DFT results

Compound & Symmetry & System & Functional & Remark & Result & experiment \\
\hline
TaNa₃Se₂Po₂ & Fmm2 & - & mTASK & - & me* 1.15 m0 & - \\
Mg3Zn3SeTe5 & P3m1 & - & HSE06 & - & calculated band-gap energy 1.60 eV & - \\
AgMnCaGe₂ & F222 & - & LDA & - & electronic density of states near the Fermi level (within about 0.4 eV) 0.434 states/eV per atom; near-EF spin polarization -13.45 %; maximum site-projected spin moment 3.950 μB & - \\
FeRuP₄ & P2/m & - & r2SCAN & - & mean atomic volume 13.6 Å³/atom & - \\
HfZrCN & I4̄m2 & - & r2SCAN & - & mean atomic volume 12.3 Å³/atom & - \\
TiCuP₂ & P4/nmm & on the lattice of CuZrP2 & HSE06 & - & calculated band-gap energy 0.00 eV & - \\
HgCu₂GeTe₂SSe & Cm & +1.2% uniaxial strain along [001] & PBEsol & - & electronic density of states near the Fermi level (within about 0.2 eV) 0.102 states/eV per atom; E_strain 0.730 meV atom⁻¹; uniaxial stress σ (positive in tension) 0.791 GPa & - \\
Al₄Ga₂P₃Sb₃ & P4̄m2 & - & LDA & - & formation energy -0.30 eV atom⁻¹ & - \\
Nb5Mo3 & P4/mmm & -1% biaxial strain in the (100) plane & PBEsol & without LO-TO splitting & highest optical phonon frequency at Γ 259 cm⁻¹ & - \\
Hf₂CS & R3m & - & PBEsol & - & formation energy -1.43 eV atom⁻¹ & - \\
InAuNi₂ & P4/mmm & - & PET-OMat-S (machine-learned potential) & without LO-TO splitting & highest optical phonon frequency at Γ 215 cm⁻¹ & - \\
Al4TiO8 & C2/m & - & r2SCAN & - & mean atomic volume 10.2 Å³/atom & - \\
fluorite-type SrCl₂ & - & -4.5% biaxial strain in the (001) plane & PBEsol & - & calculated Eg (direct) 5.037 eV & unstrained SrCl2 (Fm-3m): band gap = 7.5 eV \\
Al₂O₃ & R3̄ & - & r2SCAN & - & ε(0) 9.1 & Al2O3 (phase not stated): static permittivity = 10 (approximate) \\
ZnCdHg₂Te₄ & I4̄ & - & r2SCAN & - & lowest ω_opt(Γ) (< 0 if imaginary) 23.82 cm⁻¹; average lattice thermal conductivity at 300 K 1.160 W/(m K); lattice thermal conductivity perpendicular to the c axis at 300 K 1.188 W/(m K); lattice thermal conductivity in the c direction at 300 K 1.102 W/(m K); Tr(κL)/3 at 300 K with zero isotopic mass variance 1.162 W/(m K) & - \\
MoPb₃O₆ & R3̄ & - & PBEsol & - & bulk elastic modulus 89 GPa & - \\
Mg₂SnNa₂Te₄ & C2/m & - & PBEsol & - & G_VRH 6.70 GPa; Young's modulus E in the Hill approximation 18.15 GPa; Hill-averaged Poisson ratio 0.355; speed of sound (longitudinal, polycrystalline) 2.624 km s⁻¹; transverse elastic wave velocity in the polycrystal 1.245 km s⁻¹ & - \\
GaPt₂Ti & P6₃/mmc & - & r2SCAN & - & lowest ω_opt(Γ) (< 0 if imaginary) 45.02 cm⁻¹ & - \\
In₃HfZr₂ & P4/mmm & - & r2SCAN & - & density 8.983 g/cc; nearest-neighbor distance averaged over all atoms 3.125 Å; length of lattice vector a 3.132 Å; c lattice constant 13.29 Å; mean Zr-site bond distance (CN = 12) 3.137 Å & - \\
Al₃PAs₂ & P6₃mc & -3% uniaxial strain along [1-100] & r2SCAN & - & length of lattice vector a 3.878 Å; c lattice constant 19.60 Å; density 3.337 g/cc; nearest-neighbor distance averaged over all atoms 2.393 Å; min. As–1NN distance 2.412 Å; longest As bond length in the first coordination shell 2.461 Å & - \\
Ga₂PAs & Pmc2₁ & - & GAM & - & calculated band-gap energy 0.93 eV & Ga2PAs (alloy, F-43m): band gap = 2.0 eV (300 K) \\
TlIn2H3F6 & C2/m & - & PBEsol & - & formation energy -1.64 eV atom⁻¹ & - \\
MnAs₄ & P1̄ & - & r2SCAN & - & highest Gamma-point phonon wavenumber of the calculated cell 320.2 cm⁻¹ & - \\
Ti3MoSi2 & P4/mmm & - & PBEsol & - & ρ0λ along c 15.23 10⁻¹⁶ Ω m² & - \\